DFT results

According to PBE0+D3(BJ)-ATM, tetragonal KMgScN2 in P-4m2 (+2.4% uniaxial strain along [001]) has a computed band gap of 3.1 eV.
At the HSE06@PBE level, trigonal PbHgSe2 in P3m1 shows a computed band gap of 0.9 eV.
At the revPBE level, cubic Y3PbC in Pm-3m shows a computed band gap of 0.0 eV.
At the vdW-DF-cx level, trigonal tin monocarbide in P3m1 shows a computed band gap of 0.0 eV.
At the PBE0 level, tetragonal Cu2InAlTe4 in I-4 shows a computed band gap of 2.0 eV.
According to DFT-PBE, Cs4ClBr3 in Cmmm (-1.5% biaxial strain in the (001) plane, other dimensions held) has a computed band gap of 4.5 eV.
At the DFT (LDA) level, tetragonal CoNi2Sn6 in I4/mmm (-2.4% biaxial strain in the (001) plane, other dimensions held) shows a computed band gap of 0.0 eV.
According to revTPSS, Na2CdSe2O6 in R-3m has a computed band gap of 3.9 eV.
Experimentally, LaAlO3 (perovskite, R-3c) at ambient pressure has a band gap of 5.6 eV. At the PBE+D3 level, rhombohedral lanthanum aluminum oxide in R-3c (at 6 GPa) shows a computed band gap of 3.8 eV.
According to hybrid DFT (HSE06), cubic MgCdAl4O8 in F-43m has a computed band gap of 5.3 eV.
According to DFT-PBE, orthorhombic Ti3MoSi8 in C222 (+1% biaxial strain in the (001) plane) has a computed band gap of 0.0 eV.
At the GLLB-SC level, monoclinic ScGaN2 in C2/m shows a computed band gap of 2.8 eV.
According to PBE0@PBE, InAlSb2 in R3m (at 4 GPa) has a computed band gap of 1.9 eV.
At the HSE06@PBE level, a two-dimensional crystal of LiBiCl4 (-0.75% biaxial strain in its plane) shows a computed band gap of 3.9 eV.
According to LDA (VWN), rhombohedral CuMo3 in R-3m (on the lattice of CuAl3) has a computed band gap of 0.0 eV.
At the DFT-PBE level, trigonal WTiS2Te2 in P3m1 shows a computed band gap of 0.0 eV.
According to HSE06@PBE, a two-dimensional crystal of HfSSe (+1% biaxial strain in its plane) has a computed band gap of 1.8 eV.
According to DFT (r2SCAN), Sn5Ge7 in C2 (-1.5% biaxial strain in the (010) plane) (remark: doubtful: the gap is so narrow that the bands may be crossed or inverted) has a computed band gap of 0.1 eV.
In the lab, BeS (F-43m) shows a band gap of 5.5 eV. At the GLLB-SC level, wurtzite beryllium sulphide shows a computed band gap of 5.7 eV.
In experiments on Li2O (Fm-3m) at ambient pressure, the optical gap is 6.6 eV (optical absorption). According to HSE06@PBE, antifluorite lithia (at 12 GPa) has a computed band gap of 6.9 eV.
According to PBE+D3(BJ), Ca2PI in R-3m (+2.4% uniaxial strain along [11-20]) has a computed band gap of 1.5 eV.
According to DFT-PBEsol, a two-dimensional crystal of BiSb5Se9 (+2.4% uniaxial strain in its plane, at right angles to a shortest lattice vector, other dimensions held) has a computed band gap of 0.3 eV.
According to PBE+U, trigonal Hg2Zn6S7Se in P3m1 (+1% biaxial strain in the (11-20) plane) has a computed band gap of 0.8 eV.
According to LDA (VWN), orthorhombic ZrTaTi2Si4 in Pmmm has a computed band gap of 0.0 eV.
According to HSE06@PBE, a two-dimensional crystal of indium(II) sulfide has a computed band gap of 2.8 eV.
Experimentally, unstrained ZnS (8H, P63mc) has a band gap of 3.83 eV. At the DFT-PBE level, 8H-zinc(II) sulfide (+2.4% biaxial strain in the (0001) plane) shows a computed band gap of 1.9 eV.
According to DFT-PBE, Nb2AsP in P-6m2 has a computed band gap of 0.0 eV.
In the lab, BN (hexagonal, P63/mmc) at ambient pressure shows a band gap of 6.4 eV (approximate). At the DFT (LDA) level, h-boron nitride in P63/mmc (at 2 GPa) shows a computed band gap of 3.1 eV.
At the PBE0@PBE level, Cd2MgSeTe2 in P3m1 (+1% biaxial strain in the (0001) plane) shows a computed band gap of 1.9 eV.
According to PBE+D3(BJ), Bi4O4Cl3Br in Amm2 (+3% biaxial strain in the (001) plane, other dimensions held) has a computed band gap of 2.2 eV.
According to HSE06@PBE, monoclinic Zn2GaAl3O8 in Cm has a computed band gap of 4.1 eV.
At the PBE+D3(BJ) level, trigonal TaWSe2Te2 in P3m1 (-0.75% biaxial strain in the (0001) plane) shows a computed band gap of 0.0 eV.